G0W0@r2SCAN gives Sr₂CuGa [Amm2] a lifetime of electrons at 2 eV by G0W0 of 3.2 fs, an inelastic mean free path of electrons at 2 eV by G0W0 of 1.3 nm, an inelastic mean free path of electrons at 5 eV by G0W0 of 0.5 nm, a lifetime of holes at 2 eV by G0W0 of 2.7 fs and an inelastic mean free path of holes at 2 eV by G0W0 of 1.0 nm.
DFT-r2SCAN predicts that Zr6CI12 [R-3] has a bulk modulus of 12 GPa.
r2SCAN+DMFT at 600 K with a fixed double counting predicts that Co₂MnGe [Fm3̄m] has a daylight transmittance of a metal's 10 nm film by DMFT of 20 %, a paramagnet's gap in DMFT's optics of 0.0 eV, a weight of the conductivity under 0.5 eV by DMFT, as a share of the bands' of 40 %, an absorption coefficient at 5000 nm by DMFT of 21.2 per μm, a reflectance at 5000 nm by DMFT of 79 % and a solar absorptance of a flat surface by DMFT of 41.7 %. When Co2MnGe (Fm-3m) is measured, the band gap is 0 eV (L21 Heusler, metallic, no gap).
DFT-r2SCAN predicts that a SrSb₃(001) slab [C2/m] has a work function of 3.24 eV.
DFT-HSE06 predicts that Ag₂CdSiTe₃Se [Cm] has a calculated band gap of 1.14 eV.
AMSET without the carriers' screening of phonons (r2SCAN's bands fitted to HSE06's, with spin-orbit coupling) predicts that Ba2InO3I [P4/nmm] has a share of polar phonons in the pure crystal's scattering of holes at 600 K of 98 %, a ratio of the best axis's peak power factor with holes at 600 K by AMSET to the worst axis's at that doping of 147.8, a peak power factor with holes at 600 K by AMSET along the best axis of 1.0 μW/(cm K²), a conductivity with 10¹⁹ holes per cm³ at 600 K by AMSET of 3 S/cm and a mobility with 10¹⁹ holes per cm³ at 600 K by AMSET of 2 cm²/(V s).
Meep, on r2SCAN predicts that Fe2P-type Mn2P [P-62m] has a wire-grid extinction ratio at 193 nm of 25.9 dB and a wire-grid transmittance at 193 nm of 28 %.
Boltzmann equation in r2SCAN+U, with Mn's mass set to 24.3 gives Mg6MnO8 [Fm-3m] (temperature: 300, mass of: Mn, mass: 24.3) a mean width of the phonons, as a share of their frequency, at 300 K by the Boltzmann equation in r2SCAN+U, with one element's mass changed of 0.80 %, a share of the lattice thermal conductivity that is tunnelling between modes at 300 K by the Boltzmann equation in r2SCAN+U, with one element's mass changed of 3.89 %, a share of the heat-carrying phonons' scattering that is by four-phonon collisions at 300 K by the Boltzmann equation in r2SCAN+U, with one element's mass changed of 4.3 % and a free path beyond which half of the heat is carried at 300 K by the Boltzmann equation in r2SCAN+U, with one element's mass changed of 37.6 nm.
strained cells' levels (r2SCAN, without spin-orbit coupling) predicts that sulvanite-type Cu₃NbSe₄ has a holes' deformation potential of 0.9 eV.
r2SCAN+rVV10 predicts that an In₄SnSe₈(113) slab [P4̄] has a surface energy of 0.52 J/m².
optB86b-vdW gives Zn₅Se₄S [R3m] a net moment of 0.00 μB per atom.
DFT-r2SCAN predicts that α-Mn₃O₄ has a volume of 11.1 Å³ per atom. In the lab, it shows a volume of 11.21 Å³/atom (diffraction).
r2SCAN+rVV10 predicts that Li2In2Sn [P-3m1] has a density of 5.66 g/cm³, an energy above competing phases of 91 meV/atom, a cohesive energy of 2.63 eV/atom and a states at Fermi level of 0.32 per eV per atom.
Meep, on r2SCAN with the gap of HSE06 gives V₂SiO₅ [P1̄] a wire-grid extinction ratio at 193 nm of 14.6 dB and a wire-grid transmittance at 193 nm of 45 %.
DFT-r2SCAN predicts that a Ho₅CuS₄(101) slab [C2/m] has a surface energy of 0.82 J/m².
r2SCAN+U gives orthoferrite SmFeO₃ an energy of formation of -2.84 eV per atom. As measured, it has a formation enthalpy of -1355 kJ/mol (298.15 K, solid-state electrochemical cells and DSC).
DFT-r2SCAN gives Ag₂MgSiTe₄ [I4̄] (temperature: 300) a lattice thermal conductivity along c at 300 K by the Boltzmann equation in r2SCAN of 0.99 W/(m K).
DFT-r2SCAN predicts that γ′-Fe₄N [Pm3̄m] has a largest atomic moment of 3.12 μB, a magnetisation of 2.33 T, a size of the spin polarisation at Fermi level of 60 % and a lead of parallel spins over the best other order of 272 meV per magnetic atom. As measured, Fe4N (Pm-3m) has an ordered moment of 3 μB (perovskite type, for Fe, Fe(e) site) and a saturation magnetisation of 1.8 T (γ').
DFT-r2SCAN predicts that a Ti₅O₂(001) slab [C2/c] has a surface energy of 2.22 J/m².
Boltzmann equation in PET-MAD, on a structure that the potential relaxed and DFT didn't predicts that baddeleyite-type NbON [P21/c] (temperature: 300) has a share of the lattice thermal conductivity that is tunnelling between modes at 300 K by the Boltzmann equation in a learned potential of 2.11 %, a share of the heat-carrying phonons' scattering that is by four-phonon collisions at 300 K by the Boltzmann equation in a learned potential of 2.4 %, a free path beyond which half of the heat is carried at 300 K by the Boltzmann equation in a learned potential of 46.7 nm, a lattice thermal conductivity along a at 300 K by the Boltzmann equation in a learned potential of 17.71 W/(m K), a lattice thermal conductivity along b at 300 K by the Boltzmann equation in a learned potential of 18.72 W/(m K) and a lattice thermal conductivity along c at 300 K by the Boltzmann equation in a learned potential of 19.56 W/(m K).
DFT-r2SCAN gives Zr₄CN₃ [C2/m] a shear modulus of 167 GPa and a Young's modulus of 412 GPa.
DFT-r2SCAN gives BaSrV₄N₈ [P3̄1m] a shear modulus of 47 GPa and a Young's modulus of 122 GPa.
r2SCAN+rVV10 predicts that Ba₂Ta₂O₇ [Cmcm] has an energy of formation of -3.35 eV per atom.
Boltzmann equation in r2SCAN gives Zn₂GeTe₄ [I4̄] (temperature: 300) a mean lattice thermal conductivity in r2SCAN at 300 K of 4.78 W/(m K), a lattice thermal conductivity in its worst direction at 300 K by the Boltzmann equation in r2SCAN of 3.75 W/(m K), a ratio of the best direction's lattice thermal conductivity to the worst's at 300 K by the Boltzmann equation in r2SCAN of 1.41, a mean width of the phonons, as a share of their frequency, at 300 K by the Boltzmann equation in r2SCAN of 1.00 % and a share of the lattice thermal conductivity that is tunnelling between modes at 300 K by the Boltzmann equation in r2SCAN of 0.97 %.